First-principles data

According to GGA-PBEsol, TaNb₃Ni₂ (Amm2, orthorhombic) (-1.6% biaxial strain in the (100) plane) has a V/N of 15.0 Å³ per atom.
According to PET-MAD-S 1.6 (machine-learned potential), Au₂MgSiS₄ (Pmn2₁, orthorhombic) has a V/N of 21.8 Å³ per atom.
According to GGA-PBEsol, SrMg₂Bi₂ (Fmmm, orthorhombic) has a V/N of 30.2 Å³ per atom.
At the SevenNet-0+D3(BJ) (machine-learned potential) level, trigonal Li₂ZrF₆ shows a V/N of 11.3 Å³ per atom. Experiment gives Li2ZrF6 (P-31m) a volume of 11.12 Å³/atom (diffraction).
According to GGA-PBEsol, HfZr₂SiO₈ (I4̄2m, tetragonal) has a V/N of 10.6 Å³ per atom.
At the HISS level, HfZrZn₂ (P4/mmm, tetragonal) shows a V/N of 18.1 Å³ per atom.
According to GGA-PBEsol, CaInSeS (R3m, rhombohedral) has a V/N of 23.9 Å³ per atom.
According to r²SCAN, Cd₆HfO₈ (Fm3̄m, cubic) has a V/N of 13.8 Å³ per atom.